We ran r²SCAN on a Sb substitutional on Ta in TaIrO₄ (Pmn2₁, no. 31) (12.5% Sb) and found that its cell length a is 3.161 angstrom, its lattice parameter b is 9.295 angstrom, its cell parameter along the c axis is 4.693 angstrom, its doped-site bond distance d_avg, averaged over the 6 nearest neighbours is 2.247 angstrom and its atomic volume change ΔΩ/Ω_0 is 1.487 %. We ran PBEsol on zinc-blende Si₀.₅Ge₀.₅ (F4̄3m, no. 216) and found that its cell length a is 5.557 angstrom, its D_calc is 3.899 g/cm³, its mean nearest-neighbour (NN) spacing is 2.406 angstrom and its minimum pair distance r_min (H atoms omitted) is 2.406 angstrom. When TiFeO₃ (R3c, no. 161) is calculated with PBE, the cell length a is 5.114 angstrom and the cell parameter along the c axis is 13.80 angstrom. In experiments on it, a = 5.124, c = 13.747 Å (LiNbO3-type, hexagonal setting, synchrotron powder XRD). We ran PBE+D3(BJ) on an I substitutional on Se (next to 3 Sn) in TaSnSe₄ (P3̄m1, no. 164) (1 in 16) and found that its cell length a is 3.663 angstrom, its cell parameter along the c axis is 12.45 angstrom, its doped-site bond distance d_avg, averaged over the 3 nearest neighbours is 3.014 angstrom and its atomic volume change ΔΩ/Ω_0 is 3.780 %. When an In substitutional on Ga (site 2 of 3) in ordered FeGa₁.₅Al₁.₅ (P2/m, no. 10) (1 in 12) is calculated with PBE, the cell length a is 6.297 angstrom, the lattice parameter b is 6.461 angstrom, the cell parameter along the c axis is 6.360 angstrom, the doped-site bond distance d_avg, averaged over the 2 nearest neighbours is 2.511 angstrom and the atomic volume change ΔΩ/Ω_0 is 1.198 %. We ran PBEsol on TlGaTe₂ (I4/mcm, no. 140) and found that its cell length a is 8.348 angstrom, its cell parameter along the c axis is 6.766 angstrom, its D_calc is 7.457 g/cm³, its mean nearest-neighbour (NN) spacing is 2.838 angstrom and its shortest interatomic distance is 2.656 angstrom. Experimentally, it has a = 8.43, c = 6.858 Å (TlSe type, 298 K, X-ray powder diffraction). We ran r²SCAN on a N substitutional on O (3-fold site) in Na₂CrO₄ (Cmcm, no. 63) (12.5% N) and found that its cell length a is 5.813 angstrom, its lattice parameter b is 9.208 angstrom, its cell parameter along the c axis is 7.175 angstrom and its d_avg (doped site to nearest atom) is 1.690 angstrom. When tetragonal AgGaS₂ is calculated with LDA, the cell length a is 5.590 angstrom, the cell parameter along the c axis is 10.50 angstrom, the D_calc is 4.893 g/cm³, the mean nearest-neighbour (NN) spacing is 2.331 angstrom and the shortest interatomic distance is 2.287 angstrom. Measurements on it find a = 5.753, c = 10.28 Å (chalcopyrite) and a density of 4.7 g/cm³ (chalcopyrite, 298 K). We ran PBE on an Au substitutional on Ir in SrIr₂ (Fd3̄m, no. 227) (1 in 16) and found that its cell length a is 7.779 angstrom, its doped-site bond distance d_avg, averaged over the 6 nearest neighbours is 2.843 angstrom and its atomic volume change ΔΩ/Ω_0 is 1.064 %. We ran PBE on Al substituting for In (site 2 of 2) in InGa2N3 (R3) (1 in 4) and found that its cell length a is 5.719 angstrom, its cell parameter along the c axis is 16.10 angstrom, its doped-site bond distance d_avg, averaged over the 4 nearest neighbours is 1.912 angstrom and its atomic volume change ΔΩ/Ω_0 is -3.578 %. When Al substituting for Ir (next to 3 Ni, 1 Ru and 6 Si) in RuIr3Ni2Si3 (P3m1) (1 in 12) is calculated with r²SCAN, the cell length a is 3.877 angstrom, the cell parameter along the c axis is 9.892 angstrom, the doped-site bond distance d_avg, averaged over the 10 nearest neighbours is 2.644 angstrom and the atomic volume change ΔΩ/Ω_0 is 0.549 %. We ran PBE on CaCdF₄ (Pmmn, no. 59) and found that its cell length a is 3.888 angstrom, its lattice parameter b is 5.506 angstrom, its cell parameter along the c axis is 7.795 angstrom, its D_calc is 4.548 g/cm³, its mean nearest-neighbour (NN) spacing is 2.381 angstrom and its shortest interatomic distance is 2.379 angstrom. We ran r²SCAN on HfTi2N3 (I4/mmm) and found that its cell length a is 3.076 angstrom and its cell parameter along the c axis is 13.10 angstrom. We ran PBEsol on a Si substitutional on Ge in Li₄Ag₂ZnGe (R3m, no. 160) (1 in 4) and found that its cell length a is 4.362 angstrom, its cell parameter along the c axis is 21.37 angstrom, its doped-site bond distance d_avg, averaged over the 8 nearest neighbours is 2.630 angstrom and its atomic volume change ΔΩ/Ω_0 is -0.718 %. When ordered MoSe₁.₅Te₀.₅ (Pmn2₁, no. 31) is calculated with PBE+D3(BJ), the cell length a is 3.326 angstrom, the lattice parameter b is 13.06 angstrom and the cell parameter along the c axis is 5.750 angstrom. We ran r2SCAN+D3(BJ) on a Se substitutional on Cl (next to 2 Zn) in ordered Mg₀.₅Zn₀.₅Cl₂ (P4̄m2, no. 115) (3.12% Se) and found that its cell length a is 3.757 angstrom, its cell parameter along the c axis is 10.49 angstrom, its doped-site bond distance d_avg, averaged over the 2 nearest neighbours is 2.391 angstrom and its atomic volume change ΔΩ/Ω_0 is 0.620 %. When Si (I4₁/amd, no. 141) (under +1% of biaxial strain in the (001) plane) is calculated with PBE, the cell length a is 3.906 angstrom and the cell parameter along the c axis is 5.440 angstrom. We ran r²SCAN on Nb₃AlC₂ (P6₃/mmc, no. 194) and found that its cell length a is 3.116 angstrom and its cell parameter along the c axis is 19.19 angstrom. We ran PBEsol on substitutional Mn in fcc Ir (1 in 27) and found that its cell length a is 3.824 angstrom, its doped-site bond distance d_avg, averaged over the 12 nearest neighbours is 2.677 angstrom and its atomic volume change ΔΩ/Ω_0 is -0.700 %. When Mg₂ZnO₃ (P3̄m1, no. 164) is calculated with PBEsol, the cell length a is 2.997 angstrom, the cell parameter along the c axis is 7.308 angstrom, the D_calc is 4.732 g/cm³, the mean nearest-neighbour (NN) spacing is 2.107 angstrom and the avg. distance from Mg to its 6 NNs is 2.106 angstrom. When Ga₂NP (P3m1, no. 156) (under -4.5% of biaxial strain in the (0001) plane) is calculated with PBE, the cell length a is 3.392 angstrom and the cell parameter along the c axis is 6.032 angstrom. We ran r²SCAN on Ge substituting for Sb in AlSb (F-43m) (1 in 16) and found that its cell length a is 6.154 angstrom, its doped-site bond distance d_avg, averaged over the 4 nearest neighbours is 2.479 angstrom and its atomic volume change ΔΩ/Ω_0 is -1.391 %. When Ba₂MnFeO₆ (P4/mmm, no. 123) is calculated with PBEsol, the cell length a is 3.887 angstrom and the cell parameter along the c axis is 7.773 angstrom. When ordered MoS₁.₅Te₀.₅ (P3m1, no. 156) is calculated with rev-vdW-DF2, the cell length a is 3.258 angstrom and the cell parameter along the c axis is 25.46 angstrom.